First-principles data

With DFT-PBEsol, we obtain for SmCuO2 [R-3m] a lattice constant a of 3.638 Å, a lattice constant c of 16.81 Å, a density of 6.355 g/cm³ and a mean distance to the nearest neighbour of 1.925 Å. As measured, it has a = 3.663, c = 17.078 Å (powder XRD).

With PBEsol+DMFT, we obtain for LaTiAgN [Cmcm] a largest lasting moment of a d shell in the paramagnet of 0.087 μB, a largest instantaneous moment of a d shell of 1.500 μB and a mass enhancement of the quasiparticles of 1.074.

Calculations on Mo2Ru [I4/mmm] with DFT-PBEsol yield a density of states within about 0.2 eV of the Fermi level of 1.248 states/eV per atom and a mean Fermi velocity of 4.127 10⁵ m/s.

With SCAN+rVV10, we obtain for Cd5HgS4Se2 [P3m1] a volume of 26 Å³/atom.